Calculated properties

| Formula | Space group | Case | Method | Remark | Result | measured |
|---|---|---|---|---|---|---|
| C12H14N4O6Hg | P-1 | - | r²SCAN | doubtful | hole mass (harmonic mean over directions) 3.340 m_e | - |
| tetragonal carbon ditelluride | P42/mnm | - | TASK | - | hole mass (harmonic mean over directions) 0.783 m_e | - |
| monoclinic ZrSn2S4Se2 | Cm | +2.4% [010] uniaxial strain, lateral dimensions fixed | LAK | doubtful | hole mass (harmonic mean over directions) 0.517 m_e | - |
| triclinic C18H10Cl2O2S2 | P-1 | at a pressure of 1.5 GPa | rVV10 | doubtful | hole mass (harmonic mean over directions) 3.764 m_e | - |
| BeCN2 | I-42d | +1.5% biaxial strain in the (001) plane, other dimensions held | PBEsol | - | hole mass (harmonic mean over directions) 1.708 m_e; energy relative to the unstrained cell 1.874 meV/atom; mean in-plane stress, positive in tension 2.402 GPa | - |
| fcc Ar | Fm-3m | at 1.5 GPa | LDA | - | hole mass (harmonic mean over directions) 2.044 m_e | - |
| monoclinic Ge2H12B2N2 | P21/c | at a pressure of 1 GPa | MS-PBEl | - | hole mass (harmonic mean over directions) 1.357 m_e | - |
| rhombohedral Ba4N2HCl | R-3m | - | r²SCAN | - | hole mass (harmonic mean over directions) 1.580 m_e | - |
| rhombohedral Mg3V2Se8 | R-3m | - | r²SCAN | - | hole mass (harmonic mean over directions) 0.440 m_e | - |
| monoclinic C10H8I2N2Pt | C2/c | at a pressure of 2 GPa | rVV10 | doubtful | hole mass (harmonic mean over directions) 2.534 m_e | - |
| tetragonal Cs2AlH5 | P4/mmm | - | PBEsol | doubtful | hole mass (harmonic mean over directions) 0.867 m_e | - |
| rhombohedral MgZn6S6Se | R3m | ε_biax = +1% in the (0001) plane | PBEsol | - | hole mass (harmonic mean over directions) 0.422 m_e; energy relative to the unstrained cell 1.592 meV/atom; mean in-plane stress, positive in tension 1.404 GPa | - |
| orthorhombic SNF3 | Pnma | at a pressure of 4 GPa | r²SCAN | - | hole mass (harmonic mean over directions) 2.309 m_e | - |
| monoclinic BiSbSe3 | C2/m | - | mBEEF | - | hole mass (harmonic mean over directions) 0.541 m_e | - |
| wurtzite ZnS | P63mc | - | LDA | - | hole mass (harmonic mean over directions) 0.432 m_e | hole mass = 1.4 m_e (along c, top) |
| monoclinic C7H3IN4 | P21 | - | optB86b-vdW | - | hole mass (harmonic mean over directions) 2.088 m_e | - |